With WC, we obtain for SrCa2Te3 (No. 164) a harmonic mean of the directional hole effective masses of 0.315 m₀ and a median ħω of optical transitions of 4.627 eV.
With PBEsol, we obtain for K2HgCl4 (No. 12) (remark: doubtful) a harmonic mean of the directional hole effective masses of 1.458 m₀.
In experiments on WSe2 (1H monolayer, P63/mmc), the hole mass is 0.4 m_e (monolayer, doped, scanning SET compressibility). With GFN1-xTB (tight binding), we obtain for 2H-tungsten diselenide (under +1.12% shear between [11-20] and [1-100]) a harmonic mean of the directional hole effective masses of 0.770 m₀, a strain energy Es of 0.586 meV/atom and a shear stress of 0.884 GPa.
Calculations on CsBrF2 (No. 166) (fixed CsClF2 cell) with HLE17 (remark: doubtful) yield a harmonic mean of the directional hole effective masses of 5.286 m₀.
With MS2, we obtain for MoInO4 (Cmmm) a harmonic mean of the directional hole effective masses of 1.482 m₀ and a largest atomic spin magnetic moment of 0.904 Bohr magnetons.
Calculations on LaTaN2O (No. 69) (ε_biax = -0.75% in the (001) plane) with PBEsol yield a harmonic mean of the directional hole effective masses of 0.295 m₀, a strain energy Es of 2.106 meV/atom and an avg. in-plane stress (+ = tension) of -3.316 GPa.
Calculations on NaBiTi2O6 (sodium bismuth titanate) (No. 146) (+2.4% biaxial strain in (0001), no Poisson relaxation) with mBJ yield a harmonic mean of the directional hole effective masses of 3.474 m₀.
With MS0, we obtain for BaAu2HfS4 (No. 23) a harmonic mean of the directional hole effective masses of 0.627 m₀.
Calculations on C13H10N4S5 (No. 5) with r2SCAN+D3(BJ) yield a harmonic mean of the directional hole effective masses of 1.086 m₀.
With mBJ, we obtain for tetragonal strontium tungstate (under +1.5% shear between [001] and [100]) (remark: doubtful) a harmonic mean of the directional hole effective masses of 3.008 m₀.
With LDA, we obtain for Se2Te (No. 5) a harmonic mean of the directional hole effective masses of 0.286 m₀.
Calculations on Na4Li4HfSnO8 (No. 2) with PBEsol (remark: doubtful) yield a harmonic mean of the directional hole effective masses of 1.439 m₀.
Calculations on Li2GeTe3 (No. 1) with r2SCAN yield a harmonic mean of the directional hole effective masses of 1.041 m₀, a polycrystalline shear modulus in the Voigt-Reuss-Hill approximation of 8.41 GPa, a modulus of elasticity (Hill average) of 21.73 GPa, a highest zone-center phonon frequency of the computed cell of 336.2 1/cm, an energy difference ΔE with respect to the Imm2 ordered configuration of 33.18 meV/atom and a ν_VRH of 0.292.
Calculations on MgBi2O4 (C2/m) (at 1.5 GPa) with PBEsol yield a harmonic mean of the directional hole effective masses of 0.867 m₀.
With r2SCAN, we obtain for ordered Hf0.75Zr0.25O2 (No. 65) (remark: doubtful) a harmonic mean of the directional hole effective masses of 0.771 m₀.
Calculations on SeO3 (selenium trioxide) (No. 63) (under 2 GPa) with r2SCAN (remark: doubtful) yield a harmonic mean of the directional hole effective masses of 2.790 m₀.
Calculations on BI3 (P63/m) with rev-vdW-DF2 (remark: doubtful) yield a harmonic mean of the directional hole effective masses of 1.625 m₀.
Calculations on C3H8ClNO4 (No. 14) with rVV10 (remark: doubtful) yield a harmonic mean of the directional hole effective masses of 5.505 m₀.
Calculations on NiHgF6 (No. 148) with r2SCAN (remark: doubtful) yield a harmonic mean of the directional hole effective masses of 3.713 m₀.
With r2SCAN+D3(BJ), we obtain for SrHOBr (P63mc) a harmonic mean of the directional hole effective masses of 1.373 m₀.
With r2SCAN+D3(BJ), we obtain for C7H10O5 (P21) (at 1.5 GPa) (remark: doubtful) a harmonic mean of the directional hole effective masses of 6.429 m₀.
Calculations on Sc2InGaO6 (No. 146) (ε = +1.5% along [11-20], all other strain components zero) with PBEsol (remark: doubtful) yield a harmonic mean of the directional hole effective masses of 1.932 m₀.
With r2SCAN, we obtain for Ba2PdS (No. 227) a harmonic mean of the directional hole effective masses of 0.787 m₀ and an energy difference ΔE with respect to the R-3m ordered configuration of 0.593 meV/atom.
With PBEsol+U+SOC, we obtain for CuAl3P2Te2 (No. 115) a harmonic mean of the directional hole effective masses of 0.291 m₀, a polycrystalline shear modulus in the Voigt-Reuss-Hill approximation of 32.07 GPa, a modulus of elasticity (Hill average) of 83.39 GPa, an elastic stiffness c11 of 122.1 GPa and an elastic stiffness c12 of 33.82 GPa.
With MS2, we obtain for a sheet of Ga4TeSeS2 (ε = +1.5% along the shortest lattice translation, zero transverse strain) a harmonic mean of the directional hole effective masses of 0.236 m₀.
With PBEsol+D3(BJ), we obtain for Mg2C3 (Pnnm) (at 12 GPa) a harmonic mean of the directional hole effective masses of 1.152 m₀.
With r2SCAN, we obtain for LiYNiSn (No. 216) a harmonic mean of the directional hole effective masses of 0.282 m₀.
Calculations on ordered Ga0.5Al0.5S (No. 187) with rev-vdW-DF2 yield a harmonic mean of the directional hole effective masses of 0.488 m₀, a polycrystalline shear modulus in the Voigt-Reuss-Hill approximation of 21.72 GPa, a modulus of elasticity (Hill average) of 53.96 GPa, an elastic stiffness c11 of 111.2 GPa and an elastic stiffness c12 of 29.74 GPa.
Calculations on C2H6N4Se2 (No. 14) (+1.5% biaxial strain in (001), no Poisson relaxation) with LDA yield a harmonic mean of the directional hole effective masses of 1.418 m₀.
With r2SCAN+D4, we obtain for C18H8N4O2 (No. 12) (under 2 GPa) a harmonic mean of the directional hole effective masses of 1.738 m₀.
Calculations on Sn4TeS7 (P3m1) (+3% biaxial strain in the (0001) plane, other dimensions held) with r2SCAN+rVV10 (remark: doubtful) yield a harmonic mean of the directional hole effective masses of 2.348 m₀.
With PBEsol, we obtain for Ba2CdS3 (P-3m1) (remark: doubtful) a harmonic mean of the directional hole effective masses of 0.648 m₀.